DFT results

Task: estimate the r²SCAN result for cubic SrTiO3 (Pm-3m) (-4.5% biaxial strain in the (111) plane, other dimensions held).
Answer: hole mass (harmonic mean over directions) 1.098 m_e, energy relative to the unstrained cell 77.76 meV/atom and mean in-plane stress, positive in tension -25.72 GPa

Q: What does PBE give for a two-dimensional structure of InSbSeTe2 (using the BiSbSeTe2 cell parameters)?
A: The electron affinity is 4.96 eV.

Task: estimate the PBE+D3(BJ) result for InGaSSe (P3m1).
Answer: lattice constant a 3.813 Å, lattice constant c 16.11 Å, density 4.838 g/cm³, mean distance to the nearest neighbour 2.503 Å, shortest distance from Se to its first shell of neighbours 2.486 Å and longest distance from Se to its first shell of neighbours 2.612 Å

Task: estimate the r²SCAN result for InGa5NAs5 (P3m1) (remark: doubtful: it includes the strain energy of another functional's geometry).
Answer: formation energy -0.25 eV per atom

Task: estimate the r²SCAN result for Ca (I4/mmm).
Answer: density of states within about 0.2 eV of the Fermi level 1.439 states/eV per atom and mean Fermi velocity 4.074 10⁵ m/s

Q: What does PBEsol give for Heusler ZnCo2Ge?
A: The formation energy is -0.20 eV per atom.

Q: What does PBEsol give for LaCeH6 (R-3m) (biaxial ε∥ = -2.4%, (11-20) plane) (remark: doubtful)?
A: The density of states within about 0.2 eV of the Fermi level is 0.894 states/eV per atom.

Task: estimate the r²SCAN result for B2 MgTl (Pm-3m).
Answer: volume 23.8 Å³ per atom
Experiment gives it a volume of 23.88 Å³/atom (diffraction).

Task: estimate the r²SCAN result for Nb2CN (P4/mmm) (biaxial ε∥ = +1%, (001) plane).
Answer: strain normal to the (001) plane -0.487 %

Q: What does PBEsol give for VMo4Si10 (I4/mmm)?
A: The density of states within about 0.4 eV of the Fermi level is 0.205 states/eV per atom.

Q: What does PBEsol give for B2 AlRh?
A: The density is 8.135 g/cm³, the mean distance to the nearest neighbour is 2.582 Å, the lattice constant a is 2.982 Å and the mean distance from the Al site to its 8 nearest neighbours is 2.582 Å.
Measurements on AlRh (Pm-3m) find a density of 8.1 g/cm³ (X-ray) and a = 2.99 Å (CsCl type).

Task: estimate the HSEsol result for Pb3Hg2S3Se2 (R3m).
Answer: calculated band gap 0.39 eV

Q: What does rev-vdW-DF2 give for TaNbMo3 (Cm) (+1% uniaxial strain along [010])?
A: The density of states within about 0.2 eV of the Fermi level is 0.547 states/eV per atom, the energy relative to the unstrained cell is 1.731 meV/atom and the uniaxial stress, positive in tension is 3.254 GPa.

Task: estimate the PBE result for Sc2InAl2N5 (Immm).
Answer: calculated band gap 1.39 eV

Q: What does PET-MAD-S 1.6 (machine-learned potential) give for LiAgCl2 (P4/mmm)?
A: The formation energy is -1.34 eV per atom.

Task: estimate the PET-OMat-S (machine-learned potential) result for InAlP2 (R3m) (+2% biaxial strain in the (0001) plane).
Answer: energy relative to the unstrained cell 8.562 meV/atom and mean in-plane stress, positive in tension 2.823 GPa

Q: What does PBE give for Rb (Im-3m)?
A: The density is 1.565 g/cm³, the mean distance to the nearest neighbour is 4.902 Å, the lattice constant a is 5.661 Å and the mean distance from the Rb site to its 8 nearest neighbours is 4.902 Å.
Measurements on it find a density of 1.53 g/cm³ (bc cubic, 293 K) and a = 5.7 Å (bcc).

Task: estimate the PBE result for LaYAl2O6 (I-42m).
Answer: density 5.838 g/cm³, mean distance to the nearest neighbour 2.012 Å, lattice constant a 5.317 Å, lattice constant c 7.601 Å and mean distance from the Y site to its 4 nearest neighbours 2.350 Å

Task: estimate the PBE result for Si8C7Ge (Pm) ([001] axis strained uniaxially by +1.5%).
Answer: lattice constant a 7.627 Å, lattice constant b 3.144 Å, lattice constant c 7.783 Å, density 3.398 g/cm³, mean distance to the nearest neighbour 1.928 Å and shortest distance from C to its first shell of neighbours 1.873 Å

Task: estimate the revPBE result for CsCrP2Se7 (C2) (under an applied pressure of 2 GPa).
Answer: largest spin moment on one atom 2.676 μB

Q: What does PBEsol give for LaMn4Al8 (I4/mmm) (-1.5% biaxial strain in the (001) plane)?
A: The lattice constant a is 8.707 Å, the lattice constant c is 5.165 Å, the density is 4.873 g/cm³, the mean distance to the nearest neighbour is 2.607 Å, the shortest distance from La to its first shell of neighbours is 2.971 Å and the longest distance from La to its first shell of neighbours is 3.338 Å.
When unstrained LaMn4Al8 (ThMn12 type, I4/mmm) is measured, a = 9.02, c = 5.16 Å.

Task: estimate the LDA result for La3GdO6 (P3m1).
Answer: largest spin moment on one atom 6.778 μB

Q: What does AM05 give for Sn3SiO8 (Cmmm) (at 5 GPa)?
A: The hole mass (harmonic mean over directions) is 1.504 m_e.

Q: What does PBE give for ScAl2InO6 (R3)?
A: The density is 4.991 g/cm³, the mean distance to the nearest neighbour is 1.940 Å, the lattice constant a is 5.155 Å, the lattice constant c is 13.43 Å and the mean distance from the Al site to its 6 nearest neighbours is 1.952 Å.

Task: estimate the LDA result for CsNS (Amm2).
Answer: formation energy -0.14 eV per atom

Task: estimate the PBEsol result for RuOS (Pmn21).
Answer: volume 11.9 Å³ per atom

Q: What does LDA give for NaCl-type SnS?
A: The volume is 23.0 Å³ per atom.
In experiments on it, the volume is 24.39 Å³/atom (diffraction).

Task: estimate the PET-OMat-S (machine-learned potential) result for HfSe2 (Fm-3m).
Answer: volume 23.6 Å³ per atom

Task: estimate the PET-OMat-S (machine-learned potential) result for Ag3In3N2Bi2 (P4mm).
Answer: lowest optical phonon at the zone centre (negative if imaginary) 16.35 cm⁻¹

Q: What does LDA give for HfWO4 (P4/mmm)?
A: The density of states within about 0.2 eV of the Fermi level is 0.771 states/eV per atom.

Task: estimate the LDA result for MgTiO3 (P4mm) (remark: doubtful).
Answer: hole mass (harmonic mean over directions) 1.532 m_e

Q: What does PBEsol give for WMoO6 (P4/nmm) (biaxial ε∥ = +0.5%, (110) plane)?
A: The lattice constant a is 5.301 Å, the lattice constant c is 8.018 Å, the density is 5.540 g/cm³, the mean distance to the nearest neighbour is 1.808 Å, the shortest distance from W to its first shell of neighbours is 1.737 Å and the longest distance from W to its first shell of neighbours is 1.914 Å.